HSE06 predicts that CsCaP (No. 129) (-1% equibiaxial strain in (001)) has a computed direct gap E_g,dir of 2.642 eV. r2SCAN+rVV10 gives RbHg2InSe4 (I222) a computed direct gap E_g,dir of 1.754 eV. BEEF-vdW predicts that AgBr3 (R-3m) has a computed direct gap E_g,dir of 0.360 eV. HSE06 predicts that In₂GaP₂As (No. 8) has a computed direct gap E_g,dir of 1.174 eV and a hole eff. mass (directional harmonic avg.) of 0.166 m_0. HSEsol predicts that hexagonal-diamond germanium (No. 194) has a computed direct gap E_g,dir of 0.351 eV. HSE06 gives Ga₆AlSb₇ (No. 160) a computed direct gap E_g,dir of 0.845 eV. HSE06+D3(BJ) predicts that SrBi₂O₄ (No. 12) (-1.5% equibiaxial strain in (100)) has a computed direct gap E_g,dir of 3.867 eV, an elastic strain energy of 2.476 meV atom⁻¹ and an average in-plane stress (tensile positive) of -1.581 GPa. HSE06 gives Zn₂STe (No. 156) a computed direct gap E_g,dir of 1.313 eV. HSE06 gives Na₂AcYS₄ (No. 10) (under 1.5 GPa) a computed direct gap E_g,dir of 3.401 eV. PBEsol gives NaCl-type magnesium selenide (-1.5% [111] uniaxial strain) a computed direct gap E_g,dir of 2.441 eV. When unstrained MgSe (zinc blende, F-43m) is measured, the band gap is 4.05 eV (300 K). r2SCAN predicts that NaInS₂ (No. 122) has a computed direct gap E_g,dir of 2.519 eV. HSE06 predicts that NaHS (I4/m) has a computed direct gap E_g,dir of 3.966 eV. GW (G0W0@HSE06) predicts that CsZnBiF₆ (No. 149) (-1.5% equibiaxial strain in (101̄0)) has a computed direct gap E_g,dir of 8.170 eV. r2SCANh gives PbHgSeTe (No. 156) a computed direct gap E_g,dir of 0.424 eV. SCAN predicts that CdInAlTe4 (I-4) has a computed direct gap E_g,dir of 1.450 eV. PBEsol predicts that Pb4CdSTe4 (R3m) (+2.4% shear strain between [11-20] and [1-100]) has a computed direct gap E_g,dir of 0.563 eV. evGW0@r2SCAN gives KNaMg2Bi2 (P4mm) a computed direct gap E_g,dir of 1.031 eV. r2SCAN+rVV10 gives lead metastannate (No. 12) a computed direct gap E_g,dir of 2.689 eV. When PbSnO3 (Fd-3m) is measured, the band gap is 2.8 eV (powder, UV-vis diffuse reflectance). GW (G0W0@PBE) predicts that KNa₂As (No. 225) has a computed direct gap E_g,dir of 1.172 eV. HSE06 predicts that zirconium disulfide (No. 61) has a computed direct gap E_g,dir of 1.827 eV. HSE06 predicts that magnesium hafnate (No. 12) has a computed direct gap E_g,dir of 4.855 eV. HSE06 gives SnSi₇ (No. 38) (lattice parameters set to GeSi₇ values) a computed direct gap E_g,dir of 0.705 eV. rVV10 gives Zr2PtS6 (P-3m1) (+3% uniaxial strain along [1-100]) a computed direct gap E_g,dir of 0.944 eV. DD-r2SCANH predicts that Ce₂N₂Se (No. 164) (-1% equibiaxial strain in (0001)) has a computed direct gap E_g,dir of 1.747 eV.